Computed values

monoclinic GaAl$_{4}$P$_{4}$As(010) surface (Cm, monoclinic), film thickness 3.9 Å | PBE | calculated E$_{g}$^dir: 2.221 eV
tetragonal SnSiO$_{4}$ (P-42$_{1}$m, tetragonal), neutral oxygen vacancy (next to 2 Si and 1 Sn), 24-atom host supercell | PBE | avg. 1NN radial relaxation around the defect (+ outward, − inward): -0.018 Å | largest host-atom relaxation distance: 0.597 Å
β-Si$_{3}$N$_{4}$ | HSE06 | calculated bandgap energy: 5.78 eV [observed: Si3N4 (amorphous): band gap = 5.0 eV (298 K)]
InSb$_{3}$Te$_{6}$, tellurium-site bismuth (site 5 of 6) in a sheet, substitution level 1/12 | PBEsol (remark: doubtful) | E$_{vac}$ − E$_{F}$: 4.60 eV
GeSi9 (R3m) | PBEsol0 | calculated widest band gap in the vicinity of the Fermi level: 1.699 eV | calculated electronic gap between occupied and empty levels: 1.699 eV
zabuyelite (Li$_{2}$CO$_{3}$), (001) surface, film thickness 11.5 Å | PBE | E$_{surf}$: 0.17 J/m²
monoclinic AgCu(001) surface (C2/m, monoclinic), film thickness 12.9 Å | PBEsol | E$_{surf}$: 1.29 J/m²
cubic K$_{2}$PtBr$_{6}$(111) surface, film thickness 18.3 Å | r2SCAN | CBM depth below vacuum: 5.05 eV
GaS, neutral gallium antisite on the sulfur site in a sheet, 36-atom host supercell | PBE | separation of the outermost nuclei along the surface normal: 4.773 Å | avg. 1NN radial relaxation around the defect (+ outward, − inward): 0.209 Å | largest host-atom relaxation distance: 0.241 Å
trigonal HfWC(11-20) surface (P3m1, trigonal), film thickness 4.6 Å | PBE | E$_{vac}$ − E$_{F}$: 3.47 eV
trigonal Ge$_{4}$Si$_{3}$C(11-20) surface (P3m1, trigonal), film thickness 3.7 Å | r2SCAN | average nearest-neighbor distance ⟨d$_{NN}$⟩: 2.148 Å | film thickness t from the outermost nuclear positions: 2.710 Å | smallest interatomic separation: 1.808 Å
monoclinic Sb$_{4}$Se$_{3}$Te$_{3}$ (P2/m, monoclinic), two-dimensional crystal, 1-layer slab | LDA | calculated E$_{g}$^dir: 0.623 eV
monoclinic CdHg$_{2}$ZnS$_{4}$ (Cm, monoclinic) | Stillinger-Weber (force field) | min. optical phonon freq. at Γ (imag. as negative): 62.27 cm-1
trigonal In$_{3}$GaN$_{4}$ (P3m1, trigonal), nitrogen-site sulfur (site 4 of 4), substitution level 1/16 | PBE+D3 (remark: doubtful: it includes the strain energy of another functional's geometry) | energy of substitution: 0.09 eV
rhombohedral Ga$_{5}$P$_{3}$As$_{2}$(11-20) surface (R3m, rhombohedral), film thickness 4.0 Å | PBE0 | VBM depth below vacuum: 6.25 eV
rocksalt PbSe(001) surface, film thickness 12.4 Å | PBEsol | E$_{surf}$: 0.23 J/m²
hexagonal MoAl$_{5}$ (P6$_{3}$22, hexagonal), neutral interstitial hydrogen, Al-rich limit, 36-atom supercell | PBE | energy of formation: 0.60 eV
trigonal MoWSe$_{4}$ (P-3m1, trigonal) | GFN1-xTB (tight binding) (remark: doubtful: it relaxed to a cell whose proportions differ from the given one's by over 8%) | calculated widest band gap in the vicinity of the Fermi level: 0.971 eV | calculated electronic gap between occupied and empty levels: 0.971 eV [observed: Mo0.5W0.5Se2 (monolayer, P63/mmc): optical gap = 1.65 eV (monolayer, 12 K, photoluminescence)]
tetragonal CsRbOs$_{4}$O$_{12}$ (I-4m2, tetragonal), neutral osmium vacancy, 36-atom host supercell | PBEsol | near-Fermi-level density of states (DOS, window half-width ≈ 0.4 eV): 0.429 states/eV per atom
vacancy-ordered double perovskite Rb$_{2}$PdCl$_{6}$ (Fm-3m, cubic) | PBEsol | formation energy from the elements: -1.26 eV per atom
trigonal InAl$_{2}$P$_{3}$ (P3m1, trigonal), indium-site tin, biaxial ε$_{∥}$ = -2.4% in (0001) ({111} in cubic indices), 1/4 substitution | PBEsol | cell parameter a: 3.866 Å | unit-cell edge length c: 9.903 Å | average distance from the impurity site to the 4 nearest atoms: 2.505 Å | ΔV/V (per-atom volumes): 0.486 %
Ga2AlBN4 (Pm), neutral Al-on-Ga antisite (site 2 of 2), 32-atom cell, from the pure elements | PBEsol+D3(BJ) (remark: doubtful: it includes the strain energy of another functional's geometry) | energy of formation: -1.81 eV
GeSi2N4 (Pm), neutral Ge vacancy (site 1 of 2), 28-atom cell | PBEsol | calculated widest band gap in the vicinity of the Fermi level: 2.991 eV | calculated electronic gap between occupied and empty levels: 0.000 eV
zircon-type BNbO$_{4}$(110) surface, film thickness 4.4 Å | PBE | VBM depth below vacuum: 7.89 eV